{"formula": "WMoO6", "sg": "P4/n", "case": "-2.25% uniaxial strain along [100]", "xc": "HSE06@PBE", "theoretical electronic band gap [eV]": 2.47}
{"formula": "CuAu-I-type Ga₂AsSb", "case": "+1% biaxial strain in the (001) plane", "xc": "PET-OMat-S (machine-learned potential)", "remark": "without LO-TO splitting", "highest Γ-point phonon frequency [cm⁻¹]": 227}
{"formula": "GaAl₂N₃", "sg": "P6₃mc", "expt.": "GaAl2N3 (alloy, P63mc): band gap 4.87 eV (film, optical transmittance and reflectance)", "xc": "PBE", "theoretical minimum direct band gap [eV]": 3.217}
{"formula": "PtCuSn₂", "sg": "Pnnm", "case": "+3% biaxial strain in the (001) plane", "xc": "PBE", "cell length a [Å]": 5.453, "length of lattice vector b [Å]": 7.322, "length of lattice vector c [Å]": 4.106, "D_calc [g/cm^3]": 10.05, "mean nearest-neighbour distance [Å]": 2.727, "shortest Pt–neighbor distance in the first coordination shell [Å]": 2.727}
{"formula": "Fe3N4", "sg": "Fd-3m", "xc": "HSEsol", "magnetic moment [Bohr magnetons per atom]": 0.56}
{"formula": "Ni₄GeSi₃", "sg": "R3", "case": "-2.4% biaxial strain in the (0001) plane", "xc": "TPSS", "D(E) averaged from about 0.2 eV below to about 0.2 eV above EF [states/eV per atom]": 0.372}
{"formula": "CdMg₄SeTe₄", "sg": "R3̄m", "xc": "r²SCAN+D3(BJ)", "theoretical electronic band gap [eV]": 0.38}
{"formula": "Al2SeS", "sg": "Pmn21", "xc": "PBEsol+SOC", "remark": "doubtful", "me* [m_0]": 1.10}
{"formula": "Hf₂TiSnS₈", "case": "ultrathin sheet", "xc": "HSEsol", "conduction band minimum below the vacuum level [eV]": 5.52}
{"formula": "Sc₂TaNbO₈", "sg": "P2", "case": "-2.25% uniaxial strain along [001]", "xc": "PBEsol", "strain energy per atom [meV atom⁻¹]": 4.047, "stress along the uniaxial loading direction (positive for tension) [GPa]": -4.713}
{"formula": "Ba₃AsPO₈", "sg": "R3m", "case": "+1.5% uniaxial strain along [0001]", "xc": "r2SCAN", "average volume per atom [Å³/atom]": 15.4}
{"formula": "AgP₂VSe₆", "sg": "C2", "xc": "r²SCAN+rVV10", "highest spin moment of any atom [μ_B]": 1.939}